| Compound | Space group | System | Method | Remark | Result | measured |
|---|---|---|---|---|---|---|
| W2S3Se | P3m1, #156 | - | HSE06 | - | computed widest gap near the Fermi level 1.537 eV; computed gap between filled and empty levels 1.537 eV | - |
| AlBN2 | P3m1, #156 | neutral aluminum on the boron site, biaxially strained by -1% in the (0001) plane, cell of 36 atoms | PBE0@PBE | doubtful | computed widest gap near the Fermi level 6.118 eV | - |
| Mg3F2Br4 | I4/mmm, #139 | bromine-site iodine, site fraction 1/16 | HSE06@PBE | - | computed widest gap near the Fermi level 4.165 eV; computed gap between filled and empty levels 4.165 eV | - |
| β-NaFeO2-type MgSiN2 | - | neutral vacant silicon site, 32-site supercell | PBE+D3(BJ) | doubtful: the moment doesn't fit the electron count, so bands are partly filled on this k-mesh | computed widest gap near the Fermi level 3.091 eV; computed gap between filled and empty levels 0.000 eV | undoped MgSiN2 (wurtzite-type superstructure, orthorhombic, Pna21): band gap 5.6 eV (powder, X-ray absorption and emission spectroscopy) |
| Sr2Zr7O16 | R-3, #148 | neutral hydrogen interstitial, 25-site supercell | HSE06@PBE | - | computed widest gap near the Fermi level 4.202 eV; computed gap between filled and empty levels 1.010 eV; net spin moment of the cell 1 μB; largest spin moment on one atom 0.105 μB | - |
| InGa3Se2S2 | P3m1 | - | HSE06@PBE | - | computed widest gap near the Fermi level 1.703 eV; computed gap between filled and empty levels 1.703 eV | - |
| GeSi3 | C2/m, #12 | - | WC | - | computed widest gap near the Fermi level 0.414 eV; computed gap between filled and empty levels 0.414 eV | - |
| M'-YTaO4 | - | neutral yttrium on the tantalum site, 24-site supercell | HSE06@PBE | - | computed widest gap near the Fermi level 4.210 eV; computed gap between filled and empty levels 1.504 eV; largest spin moment on one atom 0.299 μB | YTaO4 (P2/c): optical gap 5.1 eV (at an unstated temperature, from absorption and luminescence, on a powder) |
| HfZr3O8 | Amm2 | neutral Zr vacancy (site 2 of 2), 24-atom cell | HSE06@PBE | - | computed widest gap near the Fermi level 3.256 eV; computed gap between filled and empty levels 1.516 eV; net spin moment of the cell 4 μB; largest spin moment on one atom 0.419 μB | - |
| CaPbMo2O8 | I-4, #82 | neutral calcium on the molybdenum site (site 2 of 2), 24-site supercell | r2SCAN | - | computed widest gap near the Fermi level 1.899 eV; computed gap between filled and empty levels 1.899 eV | - |
| ZrO2 | Pca21 | F substituting for O (3-fold site), 1 in 16 | r²SCAN+rVV10 | - | computed widest gap near the Fermi level 4.240 eV; computed gap between filled and empty levels 0.000 eV | undoped ZrO2 (phase not stated): band gap 5.8 eV (indirect) |
| AgAl5S8 | F-43m | neutral S vacancy (next to 4 Al), 28-atom cell | PBEsol | - | computed widest gap near the Fermi level 1.139 eV; computed gap between filled and empty levels 1.139 eV | - |
| stannite Cu2CdSnS4 | - | - | PBE+D3 | - | computed widest gap near the Fermi level 0.475 eV; computed gap between filled and empty levels 0.034 eV | band gap 1.29 eV (stannite, direct) |
| paraelectric SbSI | Pnma | - | mBJ | - | computed widest gap near the Fermi level 2.093 eV; computed gap between filled and empty levels 2.093 eV | band gap 1.89 eV (paraelectric orthorhombic Pnma, single crystal, 300 K, optical absorption spectroscopy) |
| 4H-ZnS | P63mc | Ga substituting for Zn (site 1 of 2), 25% Ga | LDA | - | computed widest gap near the Fermi level 0.991 eV; computed gap between filled and empty levels 0.000 eV | undoped ZnS (4H, P63mc): band gap 3.85 eV |
| Hf3TiO8 | I-42m, #121 | neutral vacant hafnium site (4-fold site), 24-site supercell | optB88-vdW | - | computed widest gap near the Fermi level 3.470 eV; computed gap between filled and empty levels 0.000 eV | - |